First-principles data

With HISS, we obtain for Ni₂Ce₃B₂N₃ (space group #139) (under biaxial strain of -0.5% in the (001) plane) a density of states within about 0.2 eV of the Fermi level of 0.481 states/eV per atom.

With r2SCAN+SOC, we obtain for IrSi (space group P21/c) (+2.4% biaxial strain in the (001) plane) a density of states within about 0.2 eV of the Fermi level of 0.080 states/eV per atom.

Calculations on MgSnF6 (space group P312) with r2SCAN+D3(BJ) yield a calculated band gap of 6.24 eV.

Calculations on MgZn3Se4 (space group Cc) with DFT-HSE06 yield a volume of 24.0 Å³/atom.

With WC, we obtain for InSb (space group #194) (under an applied pressure of 1 GPa) a volume of 27.8 Å³/atom. When InSb (F-43m) at ambient pressure is measured, the volume is 34.12 Å³/atom (diffraction).

Calculations on Cd₆Cs₃Rb₃AsP₅ (space group #157) (uniaxial strain ε = -1.5% along [11̄00]) with PET-OMAD-S (machine-learned potential) yield a volume of 30.8 Å³/atom.

Calculations on W3MoO12 (space group Pmm2) (-0.5% biaxial strain in the (010) plane) with DFT-PBEsol (remark: doubtful) yield a hole mass (harmonic mean over directions) of 1.634 m_e.

Calculations on Pb₂CaTe₃ (space group #71) (with the lattice vectors of CaSn₂Te₃) with TASK yield a calculated band gap of 1.98 eV.

With PBE0, we obtain for CdTeMoO6 (space group P-421m) (+2% uniaxial strain along [110]) a calculated smallest direct gap of 5.158 eV. In the lab, unstrained CdTeMoO6 (tetragonal, P-421m) shows a band gap of 3.59 eV.

Calculations on Cu₆HfSb (space group #123) with N12 yield a formation energy of -0.01 eV/atom.

Calculations on Fe8CoNi (space group P3m1) with rMS-RPBEl yield a net magnetic moment of 2.39 μB/atom.

With DFT-r2SCAN, we obtain for Ga6AlInAs7Sb (space group Cm) (-0.5% uniaxial strain along [001]) a calculated band gap of 0.67 eV.

Calculations on body-centered cubic Al with MEAM (force field) yield a volume of 16.8 Å³/atom. Experimentally, Al (Fm-3m) has a volume of 16.60 Å³/atom (diffraction).

Calculations on CuCa₂Ge₂ (space group #12) (uniaxial strain ε = +1% along [100]) with DFT-PBEsol yield a volume of 20.8 Å³/atom.

With DFT-r2SCAN, we obtain for CoIr₂Nb (space group #123) a formation energy of -0.47 eV/atom.

With DFT-r2SCAN, we obtain for AgCa₂LiCl₆ (space group #146) (+2% biaxial strain in (0001), no Poisson relaxation) an energy relative to the unstrained cell of 3.886 meV/atom and a mean in-plane stress, positive in tension of 1.357 GPa.

Calculations on MoCuO₄ (space group #15) with rVV10 yield a density of states within about 0.4 eV of the Fermi level of 0.379 states/eV per atom, a spin polarisation near the Fermi level of -32.88 % and a largest spin moment on one atom of 0.556 μB.

With HSE06+D3, we obtain for ZrS₃ (space group #11) ([001], [010] shear strain component = +6.75%) a mean distance to the nearest neighbour of 2.318 Å, a shortest distance from Zr to its first shell of neighbours of 2.589 Å and a longest distance from Zr to its first shell of neighbours of 2.714 Å.

Calculations on NbRu2Al (space group P4/mmm) with AM05 yield a density of states within about 0.2 eV of the Fermi level of 0.308 states/eV per atom and a mean Fermi velocity of 4.594 10⁵ m/s.

Calculations on ordered CdSe₀.₅Te₀.₅ (space group #8) (with the lattice vectors of Sn₂SeTe) with DFT-HSE06 yield a calculated smallest direct gap of 1.433 eV.

Calculations on Co₃MoSi₄ (space group #146) (under biaxial strain of -1.5% in the (101̄0) plane) with DFT-r2SCAN yield a density of states within about 0.2 eV of the Fermi level of 0.700 states/eV per atom, an energy relative to the unstrained cell of 6.767 meV/atom and a mean in-plane stress, positive in tension of -6.092 GPa.

With r2SCAN+D3(BJ), we obtain for ordered Al₀.₆In₀.₄P₀.₄Sb₀.₆ (space group #8) (remark: doubtful: it includes the strain energy of another functional's geometry) a formation energy of -0.31 eV/atom.

Calculations on ZrSi₄C₅ (space group #156) with DFT-r2SCAN (remark: doubtful) yield a hole mass (harmonic mean over directions) of 0.694 m_e.

Calculations on Cu2ZnGeS3Te (space group P1) (at 2 GPa) with DFT-HSE06 yield a longest distance from Cu to its first shell of neighbours of 2.573 Å and a change in volume of -2.756 %.